When orthorhombic Ag2Cu2OS (space group No. 35) (uniaxial [100] strain of -3%, laterally clamped) is calculated with DFT (PBE), the calculated bandgap energy is 0.59 eV.
When trigonal ZrNb2N3 (space group No. 164) (P = 8 GPa) is calculated with DFT (PBE), the electronic DOS in a window of about ±0.2 eV centered on the Fermi energy is 0.394 states/eV per atom.
We ran DFT (PBEsol) on trigonal ordered In0.5Ga0.5Sb (space group No. 156) (uniaxial strain ∥ [11-20]: -2%) and found that its avg. transverse strain ε_T is 0.508 %.
We ran r2SCAN meta-GGA on orthorhombic MgCdGa2Al2O8 (space group No. 44) (uniaxial strain ∥ [100]: +2%) and found that its volume is 10.6 Å3/atom.
We ran revPBE on rhombohedral PdIn (space group No. 166) and found that its electronic DOS in a window of about ±0.2 eV centered on the Fermi energy is 0.387 states/eV per atom and its mean magnitude of the group velocity on the Fermi surface is 8.380 10⁵ m/s.
We ran DFT (PBEsol) on hexagonal rubidium graphite (space group No. 191) (remark: without LO-TO splitting) and found that its maximum zone-center phonon frequency (no LO-TO splitting) is 1363 cm-1. As measured, RbC8 (Fddd) has a highest zone-centre phonon of 1490 cm⁻¹ (4 K, Raman).
We ran PBE+D3(BJ) on monoclinic ZrSnS2Se2 (space group No. 6) and found that its volume is 23.9 Å3/atom.
When low cristobalite (silicon(IV) oxide) is calculated with MACE-MPA-0 (machine-learned potential), the total-energy difference E − E_P6222 is -12.19 meV atom⁻¹.
We ran DFT (PBE) on monoclinic Na2CuF4 (space group No. 14) (uniaxial strain ∥ [010]: +2%) (remark: doubtful) and found that its reciprocal of the direction-averaged inverse hole effective mass is 8.420 mₑ.
When rhombohedral Rb4Cd3MnF12 (space group No. 166) is calculated with PBE+U, the maximum atom-resolved spin moment is 4.660 μ_B.
When 4H-zinc monosulfide (space group No. 186) (+1.6% (10-10) biaxial strain) is calculated with DFT (PBEsol), the calculated lowest direct band-gap energy E_dir is 1.938 eV. In the lab, unstrained ZnS (4H, P63mc) shows a band gap of 3.85 eV.
We ran MACE-MPA-0 (machine-learned potential) on orthorhombic HfVO4 (space group No. 31) and found that its volume is 11.6 Å3/atom.